DFT results

[DFT (r2SCAN)] phi-In2Ag, +0.8% biaxial strain in the (001) plane: average volume per atom = 22.6 Å3/atom [measured: unstrained In2Ag (I4/mcm): volume = 22.17 Å³/atom (diffraction)]
[GLLB-SC] HgMgSnSe2S2 [C2]: harmonic average of the effective mass of holes over crystal directions = 0.532 mₑ
[PET-OMat-S (machine-learned potential)] dhcp Pd [P63/mmc], +1% biaxial strain in the (0001) plane (remark: without LO-TO splitting): highest phonon wavenumber at q = 0 (without LO–TO splitting) = 209 cm⁻¹
[rigid-ion Morse (force field)] Si3GeO8 [R-3], +3% biaxial strain in the (0001) plane, other dimensions held: strain energy Es = 28.16 meV atom⁻¹, half-trace of the in-plane stress tensor (compression negative) = 16.75 GPa
[SevenNet-0 (machine-learned potential)] Al2PtIr [P4/mmm], +3% biaxial strain in the (001) plane: average volume per atom = 14.3 Å3/atom
[HSEsol] Ga3LiNa2S3Se3 [P31c]: computed electronic band gap = 1.72 eV
[DFT-PBE] Al2GaScN4 [P3m1]: θD from the mean sound velocity = 662.0 K
[DFT-PBE] Zr2HfO6 [Immm]: computed electronic band gap = 3.58 eV
[DFT-PBE] SnVSe3S, nanosheet, -0.8% biaxial strain in its plane: net magnetization = 0.15 μB/atom
[MACE-MPA-0+D3(BJ) (machine-learned potential)] TaLi2PO6 [P4/m], at 8 GPa: lowest Γ-point phonon frequency excluding acoustic modes (imaginary reported as negative) = -478.4 cm⁻¹
[DFT-PBE] SnPbK2I6 [P4/mmm]: average volume per atom = 50.6 Å3/atom
[HSE06@PBE] GeSi2O6 [C222], +3% uniaxial strain along [001], other dimensions held: computed smallest valence-to-conduction band gap at the same k-point = 6.351 eV